Pr3Sb5O12 (I-43m): calculated and measured properties

Volume. Calculations give 17.15 Å³/atom with r2SCAN. In the lab it is 16.80 Å³/atom (diffraction).